## Ta5Au3 (P4/mmm)
GGA-PBEsol results
mean atomic volume: 17.2 Å^3/atom

## ZnSn<sub>2</sub>O<sub>5</sub> (C2/c, No. 15), on the lattice of ZnGe2O5
GGA-PBEsol results
hole effective mass (harmonic mean over directions): 1.267 m_e

## KC<sub>2</sub>N<sub>2</sub>I (C2/m, No. 12), +2% uniaxial strain along [010]
GGA-PBEsol results
strain energy per atom: 0.189 meV atom⁻¹
σ<sub>uniaxial</sub> (tensile > 0): 0.153 GPa

## ilmenite-type ZnSnO3 (R-3), at 10 GPa
r²SCAN results
calculated lowest direct bandgap: 2.456 eV
experimental value: ZnSnO3 (R-3) at ambient pressure: band gap 3.7 eV (powder, optical absorption)

## W8Pt (I4/mmm), at 4 GPa
GAM results
density of states within about 0.2 eV of the Fermi energy: 0.745 states/eV per atom

## Cr<sub>3</sub>PtN (P-4m2, No. 115)
HSE12 results
max. atomic spin moment m<sub>s</sub>: 2.688 μ_B

## Hf3In2 (R-3m), at 2 GPa
SCAN+rVV10 results
density of states within about 0.2 eV of the Fermi energy: 0.890 states/eV per atom

## Mo4AlSn (I422)
MACE-MPA-0 (machine-learned potential) results
isotropic shear modulus μ (Hill approximation): 34.95 GPa
VRH-averaged elastic modulus E: 99.13 GPa
elastic constant C<sub>11</sub>: 256.3 GPa
elastic constant C<sub>12</sub>: 213.9 GPa
elastic constant C<sub>13</sub>: 150.6 GPa
elastic constant C<sub>33</sub>: 274.0 GPa

## Cu4CdHgCl8 (Amm2)
GFN1-xTB (tight binding) results
B<sub>0</sub>: 16 GPa

## Y<sub>2</sub>NiPdSi (Imm2, No. 44)
r²SCAN results
mean atomic volume: 19.0 Å^3/atom

## BaK2O4Pt (I-4m2, No. 119)
SCAN results
enthalpy of formation: -1.66 eV per atom

## TlSbF<sub>6</sub> (thallium(I) hexafluoroantimonate) (R-3, No. 148)
LDA results
B<sub>0</sub>: 36 GPa

## VNi<sub>2</sub>Ga (P2<sub>1</sub>/m, No. 11)
BEEF-vdW results
density of states within about 0.2 eV of the Fermi energy: 0.774 states/eV per atom

## TiTaIrRu5 (Pmm2), on the lattice of TiTaIrCo5
GGA-PBEsol results
B<sub>0</sub>: 611 GPa

## Ga<sub>2</sub>BPAs<sub>2</sub> (Imm2, No. 44)
r²SCAN results
theoretical density: 4.935 g/cm^3
mean nearest-neighbor separation: 2.184 Å
cell parameter a: 3.696 Å
b lattice parameter: 11.24 Å
cell length c: 5.362 Å
mean bond length between the B site and its 4 nearest neighbours: 2.110 Å

## BaLa<sub>2</sub>Se<sub>3</sub> (P-3m1, No. 164)
LDA results
calculated band-gap energy: 0.00 eV

## Ta<sub>2</sub>Se<sub>5</sub> (Pmmn, No. 59), -3% biaxial strain in the (001) plane, other dimensions held
DD-r2SCANH results
calculated band-gap energy: 1.23 eV

## Cr<sub>5</sub>Al (C2/m, No. 12)
HSE results
calculated band-gap energy: 0.00 eV

## Zr<sub>3</sub>Ru<sub>2</sub>Si<sub>4</sub> (C2/m, No. 12)
r²SCAN results
mean atomic volume: 16.4 Å^3/atom

## Cd<sub>6</sub>SnSSe<sub>6</sub> (R3m, No. 160)
GGA-PBEsol results
B<sub>0</sub>: 70 GPa

## PdPt<sub>5</sub>Ge<sub>3</sub> (Amm2, No. 38)
HSE results
mean atomic volume: 15.3 Å^3/atom

## CO2 (P42/mnm)
GLLB-SC results
remark: doubtful
hole effective mass (harmonic mean over directions): 3.074 m_e

## CdGeZn<sub>2</sub>O<sub>4</sub> (P2/m, No. 10)
HSE results
optical absorption threshold at 10 per micron: 2.879 eV
R at 589 nm: 20.33 %
refractive index at a wavelength of 589 nm: 2.642
optical extinction coefficient at a wavelength of 589 nm: 0.000
refractive index at a wavelength of 193 nm: 1.840
optical extinction coefficient at a wavelength of 193 nm: 1.469

## BiCs2I6In (Fm-3m, No. 225)
HLE17 results
calculated lowest direct bandgap: 0.979 eV